Calculated properties

crystal	symmetry	system	measured	method	remark	result
lithium thallium chloride Li₂TlCl₃	-	(010) slab, about 8 Å thick (on the ordered crystal's own axes)	-	PBEsol	-	lattice parameter a 4.044 Å; b-axis lattice constant 12.57 Å; average nearest-neighbor distance 2.515 Å; z_max − z_min of the atomic positions 5.284 Å
calcium palladium phosphide CaPd₂P₂	P2/m	-	-	PBEsol	-	electronic DOS in a window of about ±0.4 eV centered on the Fermi energy 0.375 states/eV per atom
yttrium bismuth telluride Y₄BiTe₃	I4/mmm	(100)-oriented surface, 9.2 Å film	-	r²SCAN	-	surface energy 0.4 J/m²
intermetallic Mg₂Y₃Sc	P4/mmm	V_Y⁰ (next to 8 Mg and 6 Y), 54-atom cell, from the pure elements	-	PBEsol	-	energy of formation 1.6 eV
K2Ag2GeS4	Fddd	-	K2Ag2GeS4 (C2/c): volume = 24.66 Å³/atom (diffraction)	PBEsol	-	volume per atom 24 Å³ per atom
sodium zirconium titanium fluoride NaZr₂TiF₁₁	C2/m	Tiᵢ⁰, 30-atom cell	-	r²SCAN	doubtful: the moment doesn't fit the electron count, so bands are partly filled on this k-mesh	total spin moment ms of the cell 3.553 μ_B; maximum spin magnetic moment on a single atom 1.304 μ_B
intermetallic VMo₂ (001)	I4/mmm	9.2 Å film	-	r²SCAN	-	calculated energy gap 0.0 eV
strontium palladium rhodium germanide SrPdRhGe₂	P4/nmm	-	-	SG4	-	electronic DOS in a window of about ±0.4 eV centered on the Fermi energy 0.448 states/eV per atom
nickel zinc carbide Ni₆Zn₂C	Fm3̄m	(111)-oriented surface, 16.6 Å film	-	PBEsol	-	surface energy 2.2 J/m²
Hf₂S₄Se₂Ti	P3̄m1	-	-	MACE-MPA-0+D3(BJ) (machine-learned potential)	-	VRH shear modulus G 24.90 GPa; E_Hill 62.58 GPa; elastic stiffness coefficient c11 137.4 GPa; elastic stiffness coefficient c12 26.58 GPa; elastic stiffness coefficient c13 15.18 GPa; elastic stiffness coefficient c33 48.06 GPa
hafnium silicide Hf₃Si₂	P4/mbm	-	-	HSE06	-	electronic DOS in a window of about ±0.2 eV centered on the Fermi energy 0.481 states/eV per atom
AsS₂Sb₂	C2/m	Pt_Sb (3-fold site), 1 in 12	-	optB88-vdW	doubtful: it includes the strain energy of another functional's geometry	substitution energy E_sub 1.1 eV
magnesium yttrium arsenide Mg₂YAs₂	-	(112̄0) slab, about 11 Å thick (on the ordered crystal's own axes), with Cd for the outermost Mg	-	PBEsol	-	average nearest-neighbor distance 2.682 Å; z_max − z_min of the atomic positions 9.209 Å; dNN between a substituted site and the rest of the film 2.799 Å
AgZn2AlTe4	I-42m	Ga substituting for Al, 1 in 4	-	PBEsol	-	calculated largest gap near EF 0.964 eV; calculated gap between the highest occupied and lowest unoccupied levels 0.964 eV
intermetallic TiTa₃Co₈	P4̄m2	Sn_Ta (next to 12 Co and 4 Ta), 1 in 6	-	PBEsol+DMFT	-	maximum dynamically screened moment of a d shell in the paramagnetic state 0.316 μ_B; largest unscreened (instantaneous) d-shell local moment 1.621 μ_B
K2Cd2F2Br3Cl	Pm	-	-	SevenNet-0+D3(BJ) (machine-learned potential)	-	Debye temperature from elastic constants 118.6 K